First-principles data

Formula & Space group & System & Functional & Computed least direct gap [eV] & experiment \\
\hline
bismite (bismuth oxide) & - & r²SCAN-relaxed geometry & PBE0 & 4.28 & Bi2O3 (β, tetragonal, P-421c): band gap 2.58 eV \\
KCu$_4$AsS$_4$ & P2$_1$, no. 4 & r²SCAN-relaxed geometry & CAM-B3LYP & 5.07 & - \\
Ag$_2$In$_2$GeSe$_6$ & Cc, no. 9 & structure from r2SCAN with the rVV10 vdW correction & DD-r2SCANH with spin-orbit coupling & 1.55 & optical gap 1.59 eV (single crystal, 200 K) \\
calomel (mercurous chloride) & - & - & r²SCAN & 3.38 & - \\
phosphorus pentaselenide & P2$_1$/c, no. 14 & - & r²SCAN & 1.53 & - \\
smithsonite (ZnCO3) & R-3c & - & revPBE+D3 & 4.67 & - \\
CsYHgSe$_3$ & Cmcm, no. 63 & - & r2SCAN+rVV10, corrected for spin-orbit coupling & 1.76 & optical gap 2.54 eV (orthorhombic, single crystal, (001) face) \\
Ca$_5$(BO$_3$)$_3$F & Cm, no. 8 & r²SCAN-relaxed geometry & an optimally tuned hybrid & 7.80 & - \\
anatase TiO2 & I41/amd & - & B3LYP & 4.23 & smallest direct gap 3.5 eV (anatase) \\
Li$_3$NiCoMnO$_6$ & C2, no. 5 & - & optB88-vdW & 0.82 & - \\
rhombohedral cesium germanium chloride & - & - & HSE & 3.13 & - \\
TlTaS$_3$ & Pnma, no. 62 & r²SCAN-relaxed geometry & LC-ωPBE & 5.43 & band gap 0.78 eV (chain structure of edge-sharing double octahedra, powder, optical measurement) \\
Na$_3$MoO$_4$Cl & P4/nmm, no. 129 & r²SCAN-relaxed geometry & G₀W₀@r2SCAN & 7.59 & - \\
potassium tetrasilicate & P6$_3$/m, no. 176 & - & B3LYP & 7.15 & - \\
defect chalcopyrite cadmium indium telluride & I$\bar{4}$, no. 82 & structure from r2SCAN with the rVV10 vdW correction & TASK & 1.99 & smallest direct gap 1.25 eV (293 K, unpolarized, optical absorption) \\
alpha-CsCl & Pm-3m & on the r2SCAN+rVV10 structure & an optimally tuned hybrid with spin-orbit coupling & 8.58 & band gap 8.3 eV \\
SrMg$_3$SiN$_4$ & I4$_1$/a, no. 88 & r²SCAN-relaxed geometry & HSE & 4.11 & - \\
Na$_2$CdSnS$_4$ & C2, no. 5 & structure from r2SCAN with the rVV10 vdW correction & B3LYP & 3.24 & - \\
calcium tantalum oxynitride & Pmc2$_1$, no. 26 & r²SCAN-relaxed geometry & CAM-B3LYP & 5.56 & CaTaO2N (Pnma): optical gap 2.4 eV (powder, diffuse reflectance onset) \\
reedmergnerite (NaSi$_3$BO$_8$) & - & - & HSE06+D3 & 7.42 & - \\
monoclinic copper germanium sulfide & - & - & LDA & 0.19 & band gap 1.65 eV (powder, 295 K, quantum-efficiency edge) \\
wurtzite GaN & P63mc & on the r2SCAN structure & HISS & 4.05 & band gap 3.4 eV (hexagonal) \\
VMoO5 & P4/n & on the r2SCAN+U+rVV10 structure & TASK & 1.23 & optical gap 0.9 eV (direct allowed plot, lower of two edges, photoacoustic spectroscopy) \\
rutile tin dioxide & P4$_2$/mnm, no. 136 & - & HSE & 2.94 & band gap 3.5 eV (approximate) \\